Calculated properties

Bi2Au3Rb2Cs (No. 166)
functional: DFT (r2SCAN)
lattice constant a: 6.630 Å
lattice constant c: 22.39 Å
density: 7.674 g/cm³
mean distance to the nearest neighbour: 3.122 Å

ZnCd2MgSe4 (No. 160)
functional: DFT (r2SCAN)
mean electron mass: 0.13 electron masses

Ga2ZnZr (No. 123)
functional: SevenNet-l3i5 (machine-learned potential)
shear modulus (Hill average): 24.32 GPa
Young's modulus (Hill average): 67.50 GPa
elastic constant C11: 122.1 GPa
elastic constant C12: 85.56 GPa
elastic constant C13: 84.83 GPa
elastic constant C33: 149.6 GPa

Ru3Ti2P2 (No. 160)
functional: PET-MAD-S 1.6 (machine-learned potential)
elastic constant C44: 78.53 GPa
Poisson's ratio (Hill average): 0.316
longitudinal speed of sound in a polycrystal: 6.299 km/s
transverse speed of sound in a polycrystal: 3.270 km/s
elastic Debye temperature: 449.5 K

L12 Pd3Sn (Pm-3m), +1% biaxial strain in the (110) plane
functional: rSCAN
volume: 16 Å³ per atom
experiment: unstrained Pd3Sn (Pm-3m): volume = 15.71 Å³/atom (diffraction)

Cs2ThBr5I (I4mm), -0.8% uniaxial strain along [100]
functional: PBE0
theoretical smallest direct gap: 5.588 eV
energy relative to the unstrained cell: 0.088 meV/atom
uniaxial stress, positive in tension: -0.078 GPa

Na2In3Br2Cl3 (Cm)
functional: DFT-PBEsol
static permittivity: 21

Al2InSc2N5 (No. 160)
functional: SOGGA
volume: 10 Å³ per atom

Ta5NbN6 (P-6)
functional: DFT (r2SCAN)
lattice constant a: 5.205 Å
lattice constant c: 5.821 Å
density: 13.15 g/cm³
mean distance to the nearest neighbour: 2.080 Å

CaC4O4 (I41/amd)
functional: r²SCAN+D3(BJ)
theoretical smallest direct gap: 4.330 eV

Ba2TlKBr6 (No. 146)
functional: DFT-PBEsol
theoretical band gap: 4.2 eV

Ge3SSeTe (No. 8)
functional: PET-OMat-S (machine-learned potential)
volume: 25 Å³ per atom

Zn2Sr3Ba3 (No. 71)
functional: DFT-PBEsol
energy of formation: -0.1 eV per atom

TiTaSi2 (No. 38)
functional: hybrid DFT (HSE06)
density of states within about 0.2 eV of the Fermi level: 0.415 states/eV per atom
mean Fermi velocity: 5.060 10⁵ m/s
shear modulus (Hill average): 103.4 GPa
Young's modulus (Hill average): 262.7 GPa
Poisson's ratio (Hill average): 0.270
longitudinal speed of sound in a polycrystal: 6.406 km/s

Sr2TeI2 (No. 166)
functional: GLLB-SC
mean electron mass: 0.64 electron masses

Cu2MgTiS2Se2 (Fmm2)
functional: PET-OMat-S+D3(BJ) (machine-learned potential)
shear modulus (Hill average): 15.18 GPa
Young's modulus (Hill average): 42.62 GPa
Poisson's ratio (Hill average): 0.404
longitudinal speed of sound in a polycrystal: 4.715 km/s
transverse speed of sound in a polycrystal: 1.892 km/s
elastic Debye temperature: 232.6 K

Cu4SSeTe2 (No. 156), +2% equibiaxial strain in (10-10)
functional: hybrid DFT (HSE06)
theoretical band gap: 0.0 eV

Zr2HfSc (No. 123)
functional: DFT-PBEsol
density of states within about 0.2 eV of the Fermi level: 1.407 states/eV per atom
mean Fermi velocity: 3.428 10⁵ m/s
shear modulus (Hill average): 41.27 GPa
Young's modulus (Hill average): 107.2 GPa
elastic constant C11: 126.6 GPa
elastic constant C12: 68.81 GPa

TiSrBaS4 (No. 11)
functional: MACE-MPA-0 (machine-learned potential)
lowest optical phonon at the zone centre (negative if imaginary): -45.28 cm⁻¹

indium vanadate (No. 88)
functional: DFT (LDA)
energy of formation: -2.3 eV per atom

ZnZr3 (Pmm2)
functional: rev-vdW-DF2
remark: doubtful: the average over energy may be far from the value at the Fermi level itself, and can even change the other way
density of states within about 0.2 eV of the Fermi level: 1.067 states/eV per atom

Al2Cu2NiRhNb2 (No. 115)
functional: DFT (LDA)
density of states within about 0.2 eV of the Fermi level: 0.418 states/eV per atom

GaB2N2P (No. 119), external pressure of 9 GPa
functional: M08-HX
theoretical smallest direct gap: 4.631 eV

RbO (No. 64)
functional: hybrid DFT (HSE06)
theoretical band gap: 3.7 eV